First-principles data

Calculations on Al$_3$Cs$_3$OSe$_4$S [P$\bar{1}$, No. 2] with r²SCAN yield a κ$_{lat}$ along the a axis at room temperature from the phonon Boltzmann equation in r2SCAN of 0.23 W/m·K, a b-axis lattice thermal conductivity at room temperature from the Boltzmann transport equation with r2SCAN of 0.37 W/m·K, a c-axis lattice thermal conductivity at room temperature from the Boltzmann transport equation with r2SCAN of 1.25 W/m·K, a phonon mean-free-path at a normalised accumulated thermal conductivity of 0.5 at room temperature (Peierls–Boltzmann equation, r²SCAN) of 3.6 nm, a direction-averaged phonon thermal conductivity of the isotopically pure crystal at room temperature from the Boltzmann transport equation with r2SCAN of 0.56 W/m·K and a 4ph scattering rate Γ$_{4ph}$ normalised by the total rate for heat-carrying modes at room temperature (BTE with r2SCAN force constants) of 18.0 %.
With r²SCAN, we obtain for chalcopyrite BeSiAs$_2$ a κ$_{lat}$ along the a axis at room temperature from the phonon Boltzmann equation in r2SCAN of 123.53 W/m·K, a b-axis lattice thermal conductivity at room temperature from the Boltzmann transport equation with r2SCAN of 123.53 W/m·K, a c-axis lattice thermal conductivity at room temperature from the Boltzmann transport equation with r2SCAN of 124.89 W/m·K, a phonon mean-free-path at a normalised accumulated thermal conductivity of 0.5 at room temperature (Peierls–Boltzmann equation, r²SCAN) of 383.8 nm, a direction-averaged phonon thermal conductivity of the isotopically pure crystal at room temperature from the Boltzmann transport equation with r2SCAN of 125.18 W/m·K and a 4ph scattering rate Γ$_{4ph}$ normalised by the total rate for heat-carrying modes at room temperature (BTE with r2SCAN force constants) of 13.8 %.
With r2SCAN+rVV10, we obtain for OsW2Te4 [P1] a κ$_{lat}$ along the a axis at room temperature from the phonon Boltzmann equation in r2SCAN of 5.66 W/m·K, a b-axis lattice thermal conductivity at room temperature from the Boltzmann transport equation with r2SCAN of 5.49 W/m·K, a c-axis lattice thermal conductivity at room temperature from the Boltzmann transport equation with r2SCAN of 5.63 W/m·K, a phonon mean-free-path at a normalised accumulated thermal conductivity of 0.5 at room temperature (Peierls–Boltzmann equation, r²SCAN) of 124.8 nm, a direction-averaged phonon thermal conductivity of the isotopically pure crystal at room temperature from the Boltzmann transport equation with r2SCAN of 5.63 W/m·K and a 4ph scattering rate Γ$_{4ph}$ normalised by the total rate for heat-carrying modes at room temperature (BTE with r2SCAN force constants) of 1.6 %.
Calculations on BiGd$_3$O$_3$ [C2/m, No. 12] with r²SCAN (remark: without scattering by spins) yield a κ$_{lat}$ along the a axis at room temperature from the phonon Boltzmann equation in r2SCAN of 2.20 W/m·K, a b-axis lattice thermal conductivity at room temperature from the Boltzmann transport equation with r2SCAN of 3.54 W/m·K, a c-axis lattice thermal conductivity at room temperature from the Boltzmann transport equation with r2SCAN of 1.91 W/m·K, a direction-averaged phonon thermal conductivity of the isotopically pure crystal at room temperature from the Boltzmann transport equation with r2SCAN of 2.50 W/m·K and a highest principal lattice thermal conductivity (LTC) at room temperature from an r2SCAN phonon BTE calculation of 3.54 W/m·K.
Calculations on GaScO$_3$ [P6$_3$cm, No. 185] with r²SCAN yield a κ$_{lat}$ along the a axis at room temperature from the phonon Boltzmann equation in r2SCAN of 12.85 W/m·K, a b-axis lattice thermal conductivity at room temperature from the Boltzmann transport equation with r2SCAN of 12.85 W/m·K, a c-axis lattice thermal conductivity at room temperature from the Boltzmann transport equation with r2SCAN of 13.40 W/m·K, a phonon mean-free-path at a normalised accumulated thermal conductivity of 0.5 at room temperature (Peierls–Boltzmann equation, r²SCAN) of 58.4 nm, a direction-averaged phonon thermal conductivity of the isotopically pure crystal at room temperature from the Boltzmann transport equation with r2SCAN of 13.28 W/m·K and a 4ph scattering rate Γ$_{4ph}$ normalised by the total rate for heat-carrying modes at room temperature (BTE with r2SCAN force constants) of 3.0 %.
With r²SCAN, we obtain for NbTaO$_4$ [C2/m, No. 12] a κ$_{lat}$ along the a axis at room temperature from the phonon Boltzmann equation in r2SCAN of 9.92 W/m·K, a b-axis lattice thermal conductivity at room temperature from the Boltzmann transport equation with r2SCAN of 14.79 W/m·K, a c-axis lattice thermal conductivity at room temperature from the Boltzmann transport equation with r2SCAN of 9.54 W/m·K, a phonon mean-free-path at a normalised accumulated thermal conductivity of 0.5 at room temperature (Peierls–Boltzmann equation, r²SCAN) of 59.3 nm, a direction-averaged phonon thermal conductivity of the isotopically pure crystal at room temperature from the Boltzmann transport equation with r2SCAN of 11.30 W/m·K and a 4ph scattering rate Γ$_{4ph}$ normalised by the total rate for heat-carrying modes at room temperature (BTE with r2SCAN force constants) of 4.0 %.
With r²SCAN, we obtain for ilmenite-type VCuO$_3$ [R$\bar{3}$, No. 148] a κ$_{lat}$ along the a axis at room temperature from the phonon Boltzmann equation in r2SCAN of 4.63 W/m·K, a b-axis lattice thermal conductivity at room temperature from the Boltzmann transport equation with r2SCAN of 4.63 W/m·K, a c-axis lattice thermal conductivity at room temperature from the Boltzmann transport equation with r2SCAN of 2.74 W/m·K, a phonon mean-free-path at a normalised accumulated thermal conductivity of 0.5 at room temperature (Peierls–Boltzmann equation, r²SCAN) of 16.5 nm, a direction-averaged phonon thermal conductivity of the isotopically pure crystal at room temperature from the Boltzmann transport equation with r2SCAN of 4.01 W/m·K and a 4ph scattering rate Γ$_{4ph}$ normalised by the total rate for heat-carrying modes at room temperature (BTE with r2SCAN force constants) of 20.7 %.
Calculations on beryllium selenide [P6$_3$mc, No. 186] with r2SCAN+rVV10 yield a κ$_{lat}$ along the a axis at room temperature from the phonon Boltzmann equation in r2SCAN of 84.12 W/m·K, a b-axis lattice thermal conductivity at room temperature from the Boltzmann transport equation with r2SCAN of 84.12 W/m·K, a c-axis lattice thermal conductivity at room temperature from the Boltzmann transport equation with r2SCAN of 66.05 W/m·K, a phonon mean-free-path at a normalised accumulated thermal conductivity of 0.5 at room temperature (Peierls–Boltzmann equation, r²SCAN) of 120.1 nm, a direction-averaged phonon thermal conductivity of the isotopically pure crystal at room temperature from the Boltzmann transport equation with r2SCAN of 178.02 W/m·K and a 4ph scattering rate Γ$_{4ph}$ normalised by the total rate for heat-carrying modes at room temperature (BTE with r2SCAN force constants) of 7.4 %.
Calculations on lithium aluminium oxide [P4$_1$2$_1$2, No. 92] with r²SCAN yield a κ$_{lat}$ along the a axis at room temperature from the phonon Boltzmann equation in r2SCAN of 16.97 W/m·K, a b-axis lattice thermal conductivity at room temperature from the Boltzmann transport equation with r2SCAN of 16.97 W/m·K, a c-axis lattice thermal conductivity at room temperature from the Boltzmann transport equation with r2SCAN of 21.31 W/m·K, a phonon mean-free-path at a normalised accumulated thermal conductivity of 0.5 at room temperature (Peierls–Boltzmann equation, r²SCAN) of 73.3 nm, a direction-averaged phonon thermal conductivity of the isotopically pure crystal at room temperature from the Boltzmann transport equation with r2SCAN of 18.59 W/m·K and a 4ph scattering rate Γ$_{4ph}$ normalised by the total rate for heat-carrying modes at room temperature (BTE with r2SCAN force constants) of 5.0 %. Experiment gives it a thermal conductivity of 13.5 W/(m K) (300 K, experimental value quoted from Ortiz et al.).
With r²SCAN, we obtain for fergusonite lanthanum orthoniobate [C2/c, No. 15] a κ$_{lat}$ along the a axis at room temperature from the phonon Boltzmann equation in r2SCAN of 2.82 W/m·K, a b-axis lattice thermal conductivity at room temperature from the Boltzmann transport equation with r2SCAN of 2.23 W/m·K, a c-axis lattice thermal conductivity at room temperature from the Boltzmann transport equation with r2SCAN of 3.16 W/m·K, a phonon mean-free-path at a normalised accumulated thermal conductivity of 0.5 at room temperature (Peierls–Boltzmann equation, r²SCAN) of 4.8 nm, a direction-averaged phonon thermal conductivity of the isotopically pure crystal at room temperature from the Boltzmann transport equation with r2SCAN of 2.74 W/m·K and a 4ph scattering rate Γ$_{4ph}$ normalised by the total rate for heat-carrying modes at room temperature (BTE with r2SCAN force constants) of 22.1 %.
Calculations on ZrO2 [Pca21] with r²SCAN yield a κ$_{lat}$ along the a axis at room temperature from the phonon Boltzmann equation in r2SCAN of 8.21 W/m·K, a b-axis lattice thermal conductivity at room temperature from the Boltzmann transport equation with r2SCAN of 7.78 W/m·K, a c-axis lattice thermal conductivity at room temperature from the Boltzmann transport equation with r2SCAN of 9.73 W/m·K, a phonon mean-free-path at a normalised accumulated thermal conductivity of 0.5 at room temperature (Peierls–Boltzmann equation, r²SCAN) of 31.1 nm, a direction-averaged phonon thermal conductivity of the isotopically pure crystal at room temperature from the Boltzmann transport equation with r2SCAN of 8.66 W/m·K and a 4ph scattering rate Γ$_{4ph}$ normalised by the total rate for heat-carrying modes at room temperature (BTE with r2SCAN force constants) of 2.6 %. When ZrO2 (cubic, Fm-3m) is measured, the thermal conductivity is 2 W/(m K) (ceramic). When ZrO2 (phase not stated) is measured, the thermal conductivity is 2 W/(m K) (273 to 1473 K).
Calculations on CdGeAsP [I2$_1$2$_1$2$_1$, No. 24] with r²SCAN yield a κ$_{lat}$ along the a axis at room temperature from the phonon Boltzmann equation in r2SCAN of 8.38 W/m·K, a b-axis lattice thermal conductivity at room temperature from the Boltzmann transport equation with r2SCAN of 8.66 W/m·K, a c-axis lattice thermal conductivity at room temperature from the Boltzmann transport equation with r2SCAN of 7.91 W/m·K, a phonon mean-free-path at a normalised accumulated thermal conductivity of 0.5 at room temperature (Peierls–Boltzmann equation, r²SCAN) of 239.8 nm, a direction-averaged phonon thermal conductivity of the isotopically pure crystal at room temperature from the Boltzmann transport equation with r2SCAN of 8.47 W/m·K and a 4ph scattering rate Γ$_{4ph}$ normalised by the total rate for heat-carrying modes at room temperature (BTE with r2SCAN force constants) of 11.9 %.
Calculations on Rb3Ag2GaS4 [Pna21] with r2SCAN+rVV10 yield a κ$_{lat}$ along the a axis at room temperature from the phonon Boltzmann equation in r2SCAN of 0.50 W/m·K, a b-axis lattice thermal conductivity at room temperature from the Boltzmann transport equation with r2SCAN of 0.40 W/m·K, a c-axis lattice thermal conductivity at room temperature from the Boltzmann transport equation with r2SCAN of 0.40 W/m·K, a phonon mean-free-path at a normalised accumulated thermal conductivity of 0.5 at room temperature (Peierls–Boltzmann equation, r²SCAN) of 14.7 nm, a direction-averaged phonon thermal conductivity of the isotopically pure crystal at room temperature from the Boltzmann transport equation with r2SCAN of 0.44 W/m·K and a 4ph scattering rate Γ$_{4ph}$ normalised by the total rate for heat-carrying modes at room temperature (BTE with r2SCAN force constants) of 13.3 %.
Calculations on PbPtSe3 [P21/m] with r2SCAN+rVV10 (remark: without scattering by electrons; metallic, and in good metals electrons carry most of the heat; the lattice part leaves out scattering by electrons, so may be too high) yield a κ$_{lat}$ along the a axis at room temperature from the phonon Boltzmann equation in r2SCAN of 2.41 W/m·K, a b-axis lattice thermal conductivity at room temperature from the Boltzmann transport equation with r2SCAN of 7.22 W/m·K, a c-axis lattice thermal conductivity at room temperature from the Boltzmann transport equation with r2SCAN of 0.68 W/m·K, a direction-averaged phonon thermal conductivity of the isotopically pure crystal at room temperature from the Boltzmann transport equation with r2SCAN of 3.49 W/m·K and a highest principal lattice thermal conductivity (LTC) at room temperature from an r2SCAN phonon BTE calculation of 7.22 W/m·K.
With r²SCAN, we obtain for ZnPbO$_2$ [Ima2, No. 46] a κ$_{lat}$ along the a axis at room temperature from the phonon Boltzmann equation in r2SCAN of 1.92 W/m·K, a b-axis lattice thermal conductivity at room temperature from the Boltzmann transport equation with r2SCAN of 1.70 W/m·K, a c-axis lattice thermal conductivity at room temperature from the Boltzmann transport equation with r2SCAN of 2.29 W/m·K, a phonon mean-free-path at a normalised accumulated thermal conductivity of 0.5 at room temperature (Peierls–Boltzmann equation, r²SCAN) of 31.0 nm, a direction-averaged phonon thermal conductivity of the isotopically pure crystal at room temperature from the Boltzmann transport equation with r2SCAN of 1.98 W/m·K and a 4ph scattering rate Γ$_{4ph}$ normalised by the total rate for heat-carrying modes at room temperature (BTE with r2SCAN force constants) of 28.9 %.
Calculations on Mg$_{11}$Ba$_2$Tl$_2$Sb$_2$F$_{34}$ [P$\bar{1}$, No. 2] with r²SCAN yield a κ$_{lat}$ along the a axis at room temperature from the phonon Boltzmann equation in r2SCAN of 0.91 W/m·K, a b-axis lattice thermal conductivity at room temperature from the Boltzmann transport equation with r2SCAN of 1.01 W/m·K, a c-axis lattice thermal conductivity at room temperature from the Boltzmann transport equation with r2SCAN of 1.08 W/m·K, a phonon mean-free-path at a normalised accumulated thermal conductivity of 0.5 at room temperature (Peierls–Boltzmann equation, r²SCAN) of 1.1 nm, a direction-averaged phonon thermal conductivity of the isotopically pure crystal at room temperature from the Boltzmann transport equation with r2SCAN of 0.98 W/m·K and a 4ph scattering rate Γ$_{4ph}$ normalised by the total rate for heat-carrying modes at room temperature (BTE with r2SCAN force constants) of 13.0 %.
Calculations on SnRb$_2$Te$_4$ [P2$_1$/m, No. 11] with r2SCAN+rVV10 yield a κ$_{lat}$ along the a axis at room temperature from the phonon Boltzmann equation in r2SCAN of 0.23 W/m·K, a b-axis lattice thermal conductivity at room temperature from the Boltzmann transport equation with r2SCAN of 0.43 W/m·K, a c-axis lattice thermal conductivity at room temperature from the Boltzmann transport equation with r2SCAN of 0.33 W/m·K, a phonon mean-free-path at a normalised accumulated thermal conductivity of 0.5 at room temperature (Peierls–Boltzmann equation, r²SCAN) of 8.9 nm, a direction-averaged phonon thermal conductivity of the isotopically pure crystal at room temperature from the Boltzmann transport equation with r2SCAN of 0.33 W/m·K and a 4ph scattering rate Γ$_{4ph}$ normalised by the total rate for heat-carrying modes at room temperature (BTE with r2SCAN force constants) of 13.0 %.
With r²SCAN, we obtain for Sr$_2$CsI$_5$ [P2$_1$/c, No. 14] a κ$_{lat}$ along the a axis at room temperature from the phonon Boltzmann equation in r2SCAN of 0.30 W/m·K, a b-axis lattice thermal conductivity at room temperature from the Boltzmann transport equation with r2SCAN of 0.31 W/m·K, a c-axis lattice thermal conductivity at room temperature from the Boltzmann transport equation with r2SCAN of 0.33 W/m·K, a phonon mean-free-path at a normalised accumulated thermal conductivity of 0.5 at room temperature (Peierls–Boltzmann equation, r²SCAN) of 8.7 nm, a direction-averaged phonon thermal conductivity of the isotopically pure crystal at room temperature from the Boltzmann transport equation with r2SCAN of 0.31 W/m·K and a 4ph scattering rate Γ$_{4ph}$ normalised by the total rate for heat-carrying modes at room temperature (BTE with r2SCAN force constants) of 16.2 %.
With r²SCAN, we obtain for AlGaTeO$_6$ [P$\bar{4}$2$_1$m, No. 113] a κ$_{lat}$ along the a axis at room temperature from the phonon Boltzmann equation in r2SCAN of 21.91 W/m·K, a b-axis lattice thermal conductivity at room temperature from the Boltzmann transport equation with r2SCAN of 21.91 W/m·K, a c-axis lattice thermal conductivity at room temperature from the Boltzmann transport equation with r2SCAN of 24.80 W/m·K, a phonon mean-free-path at a normalised accumulated thermal conductivity of 0.5 at room temperature (Peierls–Boltzmann equation, r²SCAN) of 89.5 nm, a direction-averaged phonon thermal conductivity of the isotopically pure crystal at room temperature from the Boltzmann transport equation with r2SCAN of 23.35 W/m·K and a 4ph scattering rate Γ$_{4ph}$ normalised by the total rate for heat-carrying modes at room temperature (BTE with r2SCAN force constants) of 2.4 %.
With r²SCAN, we obtain for AlGa$_2$N$_3$ [Cmc2$_1$, No. 36] a κ$_{lat}$ along the a axis at room temperature from the phonon Boltzmann equation in r2SCAN of 113.69 W/m·K, a b-axis lattice thermal conductivity at room temperature from the Boltzmann transport equation with r2SCAN of 121.09 W/m·K, a c-axis lattice thermal conductivity at room temperature from the Boltzmann transport equation with r2SCAN of 123.90 W/m·K, a phonon mean-free-path at a normalised accumulated thermal conductivity of 0.5 at room temperature (Peierls–Boltzmann equation, r²SCAN) of 634.9 nm, a direction-averaged phonon thermal conductivity of the isotopically pure crystal at room temperature from the Boltzmann transport equation with r2SCAN of 126.74 W/m·K and a 4ph scattering rate Γ$_{4ph}$ normalised by the total rate for heat-carrying modes at room temperature (BTE with r2SCAN force constants) of 2.4 %.
Calculations on rock-salt PbTe [Fm-3m] with r2SCAN+rVV10 yield a κ$_{lat}$ along the a axis at room temperature from the phonon Boltzmann equation in r2SCAN of 1.77 W/m·K, a b-axis lattice thermal conductivity at room temperature from the Boltzmann transport equation with r2SCAN of 1.77 W/m·K, a c-axis lattice thermal conductivity at room temperature from the Boltzmann transport equation with r2SCAN of 1.77 W/m·K, a phonon mean-free-path at a normalised accumulated thermal conductivity of 0.5 at room temperature (Peierls–Boltzmann equation, r²SCAN) of 4.8 nm, a direction-averaged phonon thermal conductivity of the isotopically pure crystal at room temperature from the Boltzmann transport equation with r2SCAN of 1.78 W/m·K and a 4ph scattering rate Γ$_{4ph}$ normalised by the total rate for heat-carrying modes at room temperature (BTE with r2SCAN force constants) of 19.8 %. As measured, it has a thermal conductivity of 0.022 W/(cm K), or 2.2 W/(m K) (300 K, lattice part) and a thermal conductivity of 2.5 W/(m K) (300 K).
With r2SCAN+rVV10, we obtain for SnMgAsP [I2$_1$2$_1$2$_1$, No. 24] a κ$_{lat}$ along the a axis at room temperature from the phonon Boltzmann equation in r2SCAN of 12.28 W/m·K, a b-axis lattice thermal conductivity at room temperature from the Boltzmann transport equation with r2SCAN of 12.83 W/m·K, a c-axis lattice thermal conductivity at room temperature from the Boltzmann transport equation with r2SCAN of 13.13 W/m·K, a phonon mean-free-path at a normalised accumulated thermal conductivity of 0.5 at room temperature (Peierls–Boltzmann equation, r²SCAN) of 204.4 nm, a direction-averaged phonon thermal conductivity of the isotopically pure crystal at room temperature from the Boltzmann transport equation with r2SCAN of 13.13 W/m·K and a 4ph scattering rate Γ$_{4ph}$ normalised by the total rate for heat-carrying modes at room temperature (BTE with r2SCAN force constants) of 8.9 %.
Calculations on Re$_2$Mo$_{10}$ThPbSe$_6$S$_{10}$ [P$\bar{1}$, No. 2] with r²SCAN yield a κ$_{lat}$ along the a axis at room temperature from the phonon Boltzmann equation in r2SCAN of 1.56 W/m·K, a b-axis lattice thermal conductivity at room temperature from the Boltzmann transport equation with r2SCAN of 1.41 W/m·K, a c-axis lattice thermal conductivity at room temperature from the Boltzmann transport equation with r2SCAN of 1.16 W/m·K, a phonon mean-free-path at a normalised accumulated thermal conductivity of 0.5 at room temperature (Peierls–Boltzmann equation, r²SCAN) of 19.1 nm, a direction-averaged phonon thermal conductivity of the isotopically pure crystal at room temperature from the Boltzmann transport equation with r2SCAN of 1.40 W/m·K and a 4ph scattering rate Γ$_{4ph}$ normalised by the total rate for heat-carrying modes at room temperature (BTE with r2SCAN force constants) of 12.5 %.
With r²SCAN, we obtain for InLa$_2$O$_2$ [I4/mmm, No. 139] (remark: without scattering by spins) a κ$_{lat}$ along the a axis at room temperature from the phonon Boltzmann equation in r2SCAN of 4.28 W/m·K, a b-axis lattice thermal conductivity at room temperature from the Boltzmann transport equation with r2SCAN of 4.28 W/m·K, a c-axis lattice thermal conductivity at room temperature from the Boltzmann transport equation with r2SCAN of 1.17 W/m·K, a direction-averaged phonon thermal conductivity of the isotopically pure crystal at room temperature from the Boltzmann transport equation with r2SCAN of 3.25 W/m·K and a highest principal lattice thermal conductivity (LTC) at room temperature from an r2SCAN phonon BTE calculation of 4.28 W/m·K.